ZnScRbBrCl5 (No. 1) by B1WC -> computed bandgap energy 4.77 eV
ZnIr2Sr (No. 166) by r2SCAN -> lowest ω_opt(Γ) (< 0 if imaginary) 40.27 1/cm, basal-plane ρe-ph at room temperature 46.60 μΩ cm, phonon-limited resistivity along the c axis at room temperature 435.6 μΩ cm, dimensionless electron–phonon coupling λel-ph 0.444, electron mean free path at room temperature 5.225 nm
BaZrN2O8 (P-3m1) by r2SCAN (remark: without LO-TO splitting) -> highest phonon wavenumber at q = 0 (without LO–TO splitting) 1098 1/cm
In2Sc3YN6 (No. 156), +4.5% equibiaxial strain in (10-10), other strain components zero by r2SCAN -> lowest ω_opt(Γ) (< 0 if imaginary) 53.33 1/cm
AlGaIn4As6 (No. 156) by MN15 -> computed smallest direct gap 1.820 eV
ZnAg2Se4 (No. 88) by PBEsol (remark: without LO-TO splitting) -> highest phonon wavenumber at q = 0 (without LO–TO splitting) 238 1/cm
SrC2N2Se2 (No. 15) by PBEsol -> lowest ω_opt(Γ) (< 0 if imaginary) 19.97 1/cm, mean electronic dielectric constant ε∞ 3.904, long-wavelength refractive index n∞ averaged over polarisation directions 1.976
GaPO4 (No. 82), ε_[110] = +1.5%, uniaxial by r2SCAN -> mean atomic volume 15.1 Å³ per atom; vs measured: unstrained GaPO4 (P3121): volume 12.74 Å³/atom (293 K, diffraction)
Ga4BNP4 (No. 8) by LDA -> hole eff. mass (directional harmonic avg.) 0.214 m_e
PtKRbC2 (No. 156) by mBEEF -> mean atomic volume 25.6 Å³ per atom
Ba2Br5 (No. 72), -2.25% equibiaxial strain in (001), other strain components zero by r2SCAN -> ⟨dNN⟩ 3.201 Å, shortest Br–neighbor distance in the first coordination shell 3.149 Å, distance from bromine to the furthest atom in its first coordination sphere 3.850 Å
L12 Co3Ta (No. 221), +2.4% equibiaxial strain in (111), other strain components zero by r2SCAN -> ⟨dNN⟩ 2.566 Å, shortest Ta–neighbor distance in the first coordination shell 2.566 Å, distance from tantalum to the furthest atom in its first coordination sphere 2.607 Å